First-principles data

HgTe in F-43m | CHGNet 0.3.0+D3(BJ) (machine-learned potential) (remark: without LO-TO splitting) | highest optical phonon frequency at Γ: 71 cm-1 [expt.: HgTe (zinc blende, F-43m): highest zone-centre phonon 116 cm⁻¹ (film, 1.5 K, resonant Raman scattering)]
Au2AgN in P4/mmm, No. 123, -1% (001) biaxial strain | PBEsol (remark: without LO-TO splitting) | highest optical phonon frequency at Γ: 551 cm-1
Au2CuClBr2 in P3m1 | SevenNet-l3i5 (machine-learned potential) (remark: doubtful: it includes the strain energy of another functional's geometry) | ΔE$_{f}$: 0.1 eV/atom
trigonal Pb$_{3}$C$_{2}$Ge in P3m1, #156 | AM05 (remark: doubtful: it includes the strain energy of another functional's geometry) | ΔE$_{f}$: 1.2 eV/atom